DFT results

When MnPtPdCu intermetallic (No. 216) is calculated with AM05 (remark: not the ground state), the near-Fermi-level density of states (DOS, window half-width ≈ 0.2 eV) is 0.355 states/eV per atom, the Fermi velocity averaged over the Fermi surface is 4.704 10⁵ m/s, the spin polarisation near the Fermi level is 33.65 % and the largest local spin magnetic moment μ_spin is 3.698 μ_B.
We ran r²SCAN on GaB₃P₂Sb₂ (No. 38) and found that its near-Fermi-level density of states (DOS, window half-width ≈ 0.2 eV) is 0.114 states/eV per atom.
When yttrium palladium silicide (YPdSi) (No. 194) is calculated with HSE06, the near-Fermi-level density of states (DOS, window half-width ≈ 0.2 eV) is 0.675 states/eV per atom, the Voigt–Reuss–Hill shear modulus is 38.98 GPa, the Hill-averaged Young's modulus is 102.9 GPa, the elastic stiffness constant C11 is 207.9 GPa, the elastic stiffness constant C12 is 99.04 GPa and the elastic stiffness constant C13 is 90.25 GPa.
When YSn2 (Cmcm) is calculated with r²SCAN, the near-Fermi-level density of states (DOS, window half-width ≈ 0.2 eV) is 0.410 states/eV per atom.
We ran r²SCAN on ytterbium nickel germanide (YbNi₂Ge₂) (No. 139) (uniaxial strain ∥ [001]: +1.5%) and found that its near-Fermi-level density of states (DOS, window half-width ≈ 0.2 eV) is 0.605 states/eV per atom, its ΔE vs. the undeformed cell is 1.265 meV per atom and its uniaxial stress σ (positive in tension) is 1.655 GPa.
When Ti₄Si₃Ge (No. 10) (uniaxial strain ∥ [100]: +3%) is calculated with LDA, the near-Fermi-level density of states (DOS, window half-width ≈ 0.2 eV) is 0.589 states/eV per atom.
When Rb₂N₂F (No. 12) (using the K₂N₂F cell parameters) is calculated with r²SCAN, the near-Fermi-level density of states (DOS, window half-width ≈ 0.2 eV) is 0.403 states/eV per atom.
We ran PBEsol on MAX-phase Ta₂GaC (pressure: 8 GPa) and found that its near-Fermi-level density of states (DOS, window half-width ≈ 0.2 eV) is 0.357 states/eV per atom.
When HfZr₂CoNi₂Al₃ (No. 38) (ε_biax = +2% in the (001) plane) is calculated with optB88-vdW, the near-Fermi-level density of states (DOS, window half-width ≈ 0.2 eV) is 0.729 states/eV per atom.
We ran r²SCAN on Mo₂IrAg₂Pt₃ intermetallic (No. 25) (uniaxial strain ∥ [001]: -3%) and found that its near-Fermi-level density of states (DOS, window half-width ≈ 0.2 eV) is 0.857 states/eV per atom, its ΔE vs. the undeformed cell is 10.99 meV per atom and its uniaxial stress σ (positive in tension) is -8.030 GPa.
When Sc₂Si₃Ge (No. 6) is calculated with rev-vdW-DF2, the near-Fermi-level density of states (DOS, window half-width ≈ 0.2 eV) is 0.385 states/eV per atom.
We ran r²SCAN on NbPt (P2/m) (+1.12% shear strain between [001] and [010]) and found that its near-Fermi-level density of states (DOS, window half-width ≈ 0.2 eV) is 0.531 states/eV per atom, its ΔE vs. the undeformed cell is 0.584 meV per atom and its τ is 1.030 GPa.
When Sr2IrPtGa4 (Amm2) (+1.5% biaxial strain in the (001) plane) is calculated with revTPSS, the near-Fermi-level density of states (DOS, window half-width ≈ 0.2 eV) is 0.429 states/eV per atom.
When Nb₃ZnIn₂ intermetallic (No. 123) is calculated with SG4 (remark: doubtful), the near-Fermi-level density of states (DOS, window half-width ≈ 0.2 eV) is 0.380 states/eV per atom.
We ran TPSS on GeC (P3m1) and found that its near-Fermi-level density of states (DOS, window half-width ≈ 0.2 eV) is 0.190 states/eV per atom.
We ran LDA on Zr2C3 (Cmcm) (on the lattice of Zr2B3) and found that its near-Fermi-level density of states (DOS, window half-width ≈ 0.2 eV) is 0.283 states/eV per atom.
We ran mBEEF on neptunium monophosphide (No. 221) and found that its near-Fermi-level density of states (DOS, window half-width ≈ 0.2 eV) is 1.988 states/eV per atom, its Fermi velocity averaged over the Fermi surface is 1.313 10⁵ m/s, its spin polarisation near the Fermi level is 97.43 % and its largest local spin magnetic moment μ_spin is 3.953 μ_B. In the lab, NpP (Fm-3m) shows an ordered moment of 2.2 μB (for Np).
We ran optB88-vdW on L10 CoPt (uniaxial strain ∥ [001]: -0.5%) and found that its near-Fermi-level density of states (DOS, window half-width ≈ 0.2 eV) is 1.156 states/eV per atom, its Fermi velocity averaged over the Fermi surface is 3.655 10⁵ m/s, its spin polarisation near the Fermi level is -64.70 %, its largest local spin magnetic moment μ_spin is 1.810 μ_B, its ΔE vs. the undeformed cell is 0.272 meV per atom and its uniaxial stress σ (positive in tension) is -1.042 GPa. When CoPt (P4/mmm) is measured, the ordered moment is 1.7 μB (for Co, on a powder).
When Ru₇Al intermetallic (No. 225) (using the Co₇Al cell parameters) is calculated with r²SCAN, the near-Fermi-level density of states (DOS, window half-width ≈ 0.2 eV) is 0.826 states/eV per atom.
We ran SCAN+rVV10 on V7Pd (I4/mmm) and found that its near-Fermi-level density of states (DOS, window half-width ≈ 0.2 eV) is 0.817 states/eV per atom.
When CaIrPb₂ intermetallic (No. 63) (ε_biax = -1% in the (001) plane) is calculated with HSEsol, the near-Fermi-level density of states (DOS, window half-width ≈ 0.2 eV) is 0.372 states/eV per atom, the ΔE vs. the undeformed cell is 1.113 meV per atom and the mean in-plane stress (negative in compression) is -0.864 GPa.
We ran r²SCAN on InGa3PSb3 (Pmm2) and found that its near-Fermi-level density of states (DOS, window half-width ≈ 0.2 eV) is 0.017 states/eV per atom.
When Ta₂MoSe₄Te₂ (No. 156) is calculated with HSE12s+SOC, the near-Fermi-level density of states (DOS, window half-width ≈ 0.2 eV) is 0.408 states/eV per atom.
We ran LDA on FePt2Cd (P4/mmm) and found that its near-Fermi-level density of states (DOS, window half-width ≈ 0.2 eV) is 0.606 states/eV per atom, its Fermi velocity averaged over the Fermi surface is 4.805 10⁵ m/s, its spin polarisation near the Fermi level is -45.45 %, its largest local spin magnetic moment μ_spin is 2.841 μ_B, its magneto-crystalline anisotropy energy per atom (positive values indicate an easy axis) is -0.250 meV per atom and its magnetocrystalline anisotropy energy density (positive for an easy axis) is -2.655 MJ/m³.
We ran HSE06 on MoSi2-type Cr₂Al (uniaxial strain ∥ [001]: +0.5%) and found that its near-Fermi-level density of states (DOS, window half-width ≈ 0.2 eV) is 0.454 states/eV per atom and its Fermi velocity averaged over the Fermi surface is 5.033 10⁵ m/s.
When Ga4Bi3N (Pm-3m) is calculated with BEEF-vdW, the near-Fermi-level density of states (DOS, window half-width ≈ 0.2 eV) is 0.759 states/eV per atom.
We ran LDA on gallium selenide (No. 139) and found that its near-Fermi-level density of states (DOS, window half-width ≈ 0.2 eV) is 0.235 states/eV per atom and its Fermi velocity averaged over the Fermi surface is 4.826 10⁵ m/s.
We ran vdW-DF-cx on iron titanium silicide (FeTi₂Si₂) (No. 71) and found that its near-Fermi-level density of states (DOS, window half-width ≈ 0.2 eV) is 0.724 states/eV per atom.
We ran PBEsol on copper germanate (No. 161) and found that its near-Fermi-level density of states (DOS, window half-width ≈ 0.2 eV) is 0.430 states/eV per atom, its spin polarisation near the Fermi level is -95.00 % and its largest local spin magnetic moment μ_spin is 0.619 μ_B.
When Fe₂Pt₃Ni₂ intermetallic (No. 8) is calculated with rMS-RPBEl, the near-Fermi-level density of states (DOS, window half-width ≈ 0.2 eV) is 0.841 states/eV per atom, the spin polarisation near the Fermi level is -48.19 % and the largest local spin magnetic moment μ_spin is 3.062 μ_B.
When calcium lanthanum cobalt germanide (CaLaCo₄Ge₄) (No. 123) is calculated with HSE06, the near-Fermi-level density of states (DOS, window half-width ≈ 0.2 eV) is 0.348 states/eV per atom.
We ran PBEsol+SOC on Ti₃MoRu₃Co intermetallic (No. 99) (ε_biax = +3% in the (100) plane) and found that its near-Fermi-level density of states (DOS, window half-width ≈ 0.2 eV) is 0.628 states/eV per atom, its largest local spin magnetic moment μ_spin is 1.218 μ_B and its largest single-atom μ_orb (magnitude) is 0.055 μ_B.